DFT results

## GeSi3O8 [P2/m]
DFT (PBEsol) results
calculated E$_{gap}$: 3.5 eV

## high-temperature clinoenstatite (magnesium metasilicate) [C2/c, monoclinic], (010)-plane biaxial strain: +0.5%
DFT (PBE) results
longest center-to-vertex distance in the O coordination polyhedron: 1.694 Å
out-of-plane strain normal to (010): -0.359 %

## silver chromium diselenide [R3m, rhombohedral]
CHGNet 0.3.0 (machine-learned potential) results
average volume per atom: 21 Å³/atom
experiment: volume = 20.74 Å³/atom (300 K, diffraction)

## Sr$_{2}$SnTiO$_{6}$ [I4/m, tetragonal]
DFT (PBE) results
calculated E$_{gap}$: 3.1 eV

## ZnSiN2 [R3m], -2% biaxial strain in the (0001) plane
DFT (PBE) results
remark: without LO-TO splitting
highest phonon wavenumber at q = 0 (without LO–TO splitting): 1008 cm-1

## Al$_{3}$Ga$_{3}$N$_{4}$As$_{2}$ [Amm2, orthorhombic]
PBE+D3(BJ) results
density: 4.643 g/cm³
average nearest-neighbor distance: 2.022 Å
lattice parameter a: 4.047 Å
unit cell dimension b: 3.202 Å
c: 27.38 Å
average distance from the As site to its 5 nearest neighbors: 2.743 Å

## kotoite-type Mg$_{3}$B$_{2}$O$_{6}$, (010)-plane biaxial strain: -4.5%
DFT (PBEsol) results
conduction-band effective mass: 0.46 m0

## omega-phase titanium, at a pressure of 8 GPa
PET-OMAD-S (machine-learned potential) results
frequency of the lowest Γ-point optical mode (negative values denote imaginary frequencies): 117.7 cm-1

## Sn3Ge3N8 [R3]
DFT (PBE) results
average volume per atom: 14 Å³/atom

## CuSbOS [R3m]
DFT (PBE) results
ε(0): 22

## Li3CuNi4O8 [C2/m]
PBE+U results
lattice parameter a: 10.18 Å
unit cell dimension b: 5.840 Å
c: 5.858 Å
β angle of the conventional unit cell: 125.0 °

## HfRe2 [P63/mmc], +0.75% biaxial strain in the (0001) plane
DFT (PBEsol) results
frequency of the lowest Γ-point optical mode (negative values denote imaginary frequencies): 71.27 cm-1

## W$_{2}$MoO$_{9}$ [P$\bar{3}$m1, trigonal], (0001)-plane biaxial strain: -0.75%
DFT (PBEsol) results
lattice parameter a: 5.329 Å
c: 6.629 Å
density: 6.189 g/cm³
average nearest-neighbor distance: 1.892 Å
smallest first-neighbour distance of molybdenum: 1.888 Å
longest center-to-vertex distance in the Mo coordination polyhedron: 1.888 Å

## vacancy-ordered double perovskite Rb2ZrCl6 [Fm-3m]
hybrid DFT (HSE06) results
calculated E$_{gap}$: 5.0 eV

## MoRu$_{2}$Al [Fm$\bar{3}$m, cubic]
r²SCAN+rVV10 results
elastic stiffness coefficient c$_{44}$: 124.3 GPa
VRH Poisson's ratio: 0.335
longitudinal wave speed c$_{L}$ in a polycrystal: 6.451 km/s
v$_{t}$ (polycrystal): 3.216 km/s
θ$_{D}$ from the mean sound velocity: 445.7 K

## ordered PbGe$_{2.5}$Si$_{2.5}$ [P3m1, trigonal], (0001)-plane biaxial strain: +0.8%
DFT (PBEsol) results
average volume per atom: 24 Å³/atom

## AgAsO$_{2}$ [C2, monoclinic], +0.5% [001] uniaxial strain
DFT (PBEsol) results
remark: without LO-TO splitting
highest phonon wavenumber at q = 0 (without LO–TO splitting): 738 cm-1

## SiO2 [P6222], +1.5% uniaxial strain along [1-100], other dimensions held
GLLB-SC results
conduction-band effective mass: 0.56 m0
experiment: SiO2 (amorphous): electron mass = 0.5 m_e (film, tunnelling effective mass, thermally grown thin oxide, Fowler-Nordheim tunnelling)

## ZrMoN$_{2}$ [P$\bar{6}$m2, hexagonal], (0001)-plane biaxial strain: -0.5%
PET-OMAD-S (machine-learned potential) results
frequency of the lowest Γ-point optical mode (negative values denote imaginary frequencies): 146.4 cm-1

## Sr$_{5}$MgV$_{3}$O$_{12}$ [P31m, trigonal]
DFT (r2SCAN) results
highest spin magnetic moment among all atomic sites: 0.990 μB

## ordered Mg$_{0.5}$Zn$_{0.5}$O [R$\bar{3}$m, rhombohedral], (0001)-plane biaxial strain: +2%
DFT (PBE) results
out-of-plane strain normal to (0001): -1.144 %

## InGa3Sb4 [P3m1], +1.5% biaxial strain in the (0001) plane
DFT (PBEsol) results
out-of-plane strain normal to (0001): -0.669 %

## ordered W$_{0.5}$Mo$_{0.5}$O$_{3}$, 2D sheet, uniaxially strained in-plane by -2%, normal to a shortest lattice vector
DFT (PBE) results
remark: doubtful
electron affinity: 7.8 eV

## Pb$_{4}$SnTe$_{5}$ [C2/m, monoclinic]
DFT (PBEsol) results
average volume per atom: 33 Å³/atom